DFT results

Q: What does r2SCAN+D3(BJ) give for Au2AsPSe8 (C2)?
A: The V/N is 26.3 Å^3/atom.

Q: What does GGA-PBEsol give for dinickel boride (I4/mcm) (uniaxial strain ∥ [001]: -2.4%)?
A: The V/N is 8.4 Å^3/atom.
Measurements on unstrained Ni2B (I4/mcm) find a volume of 8.82 Å³/atom (diffraction).

Q: What does HSEsol give for Cr2Mn3Al (P4/mmm)?
A: The V/N is 10.8 Å^3/atom.

Task: estimate the GGA-PBEsol result for K2LaAgI6 (P-3m1).
Answer: V/N 42.3 Å^3/atom

Task: estimate the r²SCAN result for SrAuSb (P-6m2).
Answer: V/N 28.3 Å^3/atom
Experiment gives SrAuSb (P63/mmc) a volume of 27.40 Å³/atom (diffraction).

Task: estimate the HSE12+SOC result for SrInAgSe3 (Cmcm).
Answer: V/N 24.9 Å^3/atom

Task: estimate the BLYP result for LaPd2Ga3 (P6/mmm).
Answer: V/N 20.0 Å^3/atom
When it is measured, the volume is 18.29 Å³/atom (diffraction).

Q: What does optPBE-vdW give for Ti4Cd (Fmmm)?
A: The V/N is 18.0 Å^3/atom.